crystal & symmetry & expt. & theory & remark & result \\
\hline
monoclinic Bi1 Se6 Sm2 Tl3 & C2/m, No. 12 & - & HSE06 & 4f levels left out & theoretical least direct gap 2.09 eV \\
RuAl3 & P42/mnm & - & HSE06 & - & theoretical least direct gap 1.24 eV; theoretical band gap with spin-orbit coupling 0.48 eV \\
monoclinic Br4 Fr1 Nb1 O1 & C2, No. 5 & - & r²SCAN+rVV10 & - & theoretical least direct gap 2.14 eV; theoretical band gap with spin-orbit coupling 1.96 eV; theoretical least direct gap with spin-orbit coupling 1.98 eV \\
monoclinic Ca2 Ga1 Nb1 O6 & C2/m, No. 12 & - & HSE06 & - & theoretical least direct gap 5.06 eV; theoretical band gap with spin-orbit coupling 5.05 eV \\
RbPbPS4 & Pnma & - & HSE06 & - & theoretical least direct gap 3.31 eV; theoretical band gap with spin-orbit coupling 3.02 eV; theoretical least direct gap with spin-orbit coupling 3.10 eV \\
monoclinic O8 P2 U1 & C2/m, No. 12 & - & HSE06 & - & theoretical least direct gap 3.04 eV; theoretical band gap with spin-orbit coupling 2.87 eV; theoretical least direct gap with spin-orbit coupling 2.89 eV \\
monoclinic Cr1 I1 O8 S2 & C2/m, No. 12 & - & HSE06 & - & theoretical least direct gap 2.96 eV; theoretical band gap with spin-orbit coupling 2.80 eV \\
monoclinic Cu2 Ir1 Li2 O6 & C2/m, No. 12 & - & HSE06 & - & theoretical least direct gap 1.79 eV \\
rhombohedral Nd1 Rb1 Se1 Te1 & R3m, No. 160 & - & r²SCAN+rVV10 & 4f levels left out & theoretical least direct gap 2.31 eV; theoretical band gap with spin-orbit coupling 1.40 eV; theoretical least direct gap with spin-orbit coupling 2.18 eV \\
monoclinic Eu1 O6 Pa1 Sr2 & C2/m, No. 12 & - & HSE06 & - & theoretical least direct gap 3.49 eV \\
hexagonal Cl4 H2 Sc1 Y1 & P-6m2, No. 187 & - & HSE06 & - & theoretical least direct gap 4.23 eV; theoretical band gap with spin-orbit coupling 4.23 eV \\
monoclinic Ca1 La1 Mg1 Nb1 O6 & Cm, No. 8 & - & r2SCAN & - & theoretical least direct gap 4.14 eV \\
monoclinic C19H14Cl2O3 & P2_1, No. 4 & - & HSE06 & - & theoretical least direct gap 4.39 eV; theoretical band gap with spin-orbit coupling 4.39 eV \\
rhombohedral Mg1 O6 Pb1 Tl2 & R3, No. 146 & - & HSE06 & - & theoretical least direct gap 1.31 eV; theoretical band gap with spin-orbit coupling 1.27 eV; theoretical least direct gap with spin-orbit coupling 1.29 eV \\
monoclinic O3 Rb3 Tl1 & C2/m, No. 12 & - & HSE06 & - & theoretical least direct gap 2.76 eV; theoretical band gap with spin-orbit coupling 2.75 eV; theoretical least direct gap with spin-orbit coupling 2.77 eV \\
tetragonal Br5 Rb2 Tl1 & I4mm, No. 107 & - & HSE06 & - & theoretical least direct gap 2.38 eV; theoretical band gap with spin-orbit coupling 2.08 eV; theoretical least direct gap with spin-orbit coupling 2.25 eV \\
triclinic C17H12ClNO2 & P-1, No. 2 & - & HSE06 & - & theoretical least direct gap 2.48 eV; theoretical band gap with spin-orbit coupling 2.36 eV \\
monoclinic rubidium tellurate & C2/m, No. 12 & - & r2SCAN & - & theoretical least direct gap 3.53 eV; theoretical band gap with spin-orbit coupling 3.40 eV \\
cubic strontium dinitrate & Pa-3, No. 205 & - & HSE06 & - & theoretical least direct gap 5.88 eV; theoretical band gap with spin-orbit coupling 5.87 eV \\
monoclinic At2 Pa1 Te2 & C2/m, No. 12 & - & HSE06 & - & theoretical least direct gap 1.24 eV \\
Sr2WO5 & C2/c & Sr2WO5 (Pna21): band gap = 4.0 eV (powder, UV-vis diffuse reflectance) & GW (G₀W₀@r²SCAN) & - & theoretical least direct gap 4.67 eV; quasiparticle weight at valence top 0.74; quasiparticle weight at conduction bottom 0.79; theoretical band gap with spin-orbit coupling 4.32 eV; theoretical least direct gap with spin-orbit coupling 4.62 eV \\
rhombohedral Mg1 N2 Ti1 & R-3m, No. 166 & - & HSE06 & - & theoretical least direct gap 2.56 eV; theoretical band gap with spin-orbit coupling 1.28 eV \\
trigonal Br6 K1 Pr1 Sr1 & P-31c, No. 163 & - & r²SCAN+rVV10 & 4f levels left out & theoretical least direct gap 4.72 eV \\
cubic Br15 Rh1 Zr6 & Im-3m, No. 229 & - & HSE06 & - & theoretical least direct gap 1.57 eV; theoretical band gap with spin-orbit coupling 1.52 eV \\